Calculated properties

[r2SCAN] Ag₃BiSe₄ [P-43m]: Poisson's ratio (Hill) = 0.416, longitudinal sound speed in the polycrystalline material = 3.158 km/s, transverse wave speed c_T in a polycrystalline solid = 1.198 km/s, θ_D^el = 132.8 K
[vdW-DF2] CH₅NO₂ [Pc]: atomic volume = 9.0 Å3/atom
[r²SCAN+rVV10] C₂₂H₁₂S₄ [P-1], at 4 GPa: theoretical band gap = 1.38 eV
[PET-OMat-S (machine-learned potential)] RhPdNi₂Sn₂ [P4mm] (remark: without LO-TO splitting): highest optical phonon frequency at Γ = 238 1/cm
[HSE06] PbSi₆CGe₆ [Cm], +1% (001) biaxial strain, out-of-plane dimension fixed: theoretical band gap = 0.00 eV
[PBEsol] AuVS₂ [R-3m]: ΔH_f = -0.70 eV atom⁻¹
[MACE-MPA-0 (machine-learned potential)] InAl₃Sb₃As [P3m1]: lowest Γ-point phonon frequency excluding acoustic modes (imaginary reported as negative) = 34.79 1/cm
[PBEsol] Ti₆CrMn₅ [Cmmm]: theoretical band gap = 0.00 eV
[PBEsol] RbScGaF₇ [Imma]: onset energy of strong light absorption (abs. coeff. 10/μm) = 6.146 eV, reflectance (589 nm) = 5.372 %, real part of the complex refractive index at 589 nm = 1.603, extinction coefficient at 589 nm = 0.000, real part of the complex refractive index at 193 nm = 1.955, extinction coefficient at 193 nm = 0.161
[revPBE0] PtSSe [P6₃mc]: theoretical band gap = 1.54 eV
[SevenNet-l3i5 (machine-learned potential)] Ca₆SiGeO₂ [P4/mmm]: bulk elastic modulus = 70 GPa
[HSE12s] Co7Au2 [P-31m], on the lattice of Pd7Au2: average DOS within approximately ±0.2 eV of the Fermi level = 0.424 states/eV per atom, spin polarisation near the Fermi level = -43.27 %, highest spin moment of any atom = 2.571 Bohr magnetons
[HSE06] Cs2Te5 [C2/m]: atomic volume = 43.9 Å3/atom
[r²SCAN+SOC] La₁₂Zn₃Al [P4/mmm] (remark: doubtful: it includes the strain energy of another functional's geometry): ΔH_f = -0.12 eV atom⁻¹
[r2SCAN] InAlPAs [P3m1]: ΔH_f = -0.48 eV atom⁻¹
[PET-OMat-S (machine-learned potential)] CrIr₅As [P4/mmm]: ΔH_f = -0.06 eV atom⁻¹
[PBEsol+U] Pr₂CuN₃ [Immm]: magnetic moment per atom = 0.59 μ_B/atom
[PET-OMat-S (machine-learned potential)] ZrTiZnGa [I-4m2], (001) in-plane biaxial strain of -1.2%: elastic strain energy = 1.828 meV per atom, mean in-plane normal stress in the tension-positive convention = -1.353 GPa
[PBEsol] CuAuNiSn2 [P3m1]: lowest Γ-point phonon frequency excluding acoustic modes (imaginary reported as negative) = 56.98 1/cm
[PBEsol+SOC] U₄ReOsAl₆ [P-3m1], uniaxially strained by +4.5% along [0001]: magnetic moment per atom = 0.55 μ_B/atom
[MS1] Pb3MgSnSe5 [R-3m], R-3m order with 33% unlike pairs: theoretical band gap = 0.23 eV
[r2SCAN] Cs₃AuGe₄ [Pmmn], uniaxially strained by -1% along [010]: unit cell dimension a = 7.277 angstrom, unit cell dimension b = 13.03 angstrom, length of lattice vector c = 6.166 angstrom, ρ = 5.036 g/cm3, mean NN distance = 2.964 angstrom, minimum distance from Ge to its nearest neighbors = 2.545 angstrom; vs experiment: Cs3AuGe4 (Pmmn): a = 7.179, b = 12.993, c = 6.122 Å (on the paper's own axes)
[MACE-MPA-0 (machine-learned potential)] Cs₂NaMnH₆ [P-3m1]: bulk elastic modulus = 22 GPa
[PET-OMat-S (machine-learned potential)] ZrCr6Ge6 [P6/mmm]: lowest Γ-point phonon frequency excluding acoustic modes (imaginary reported as negative) = 104.2 1/cm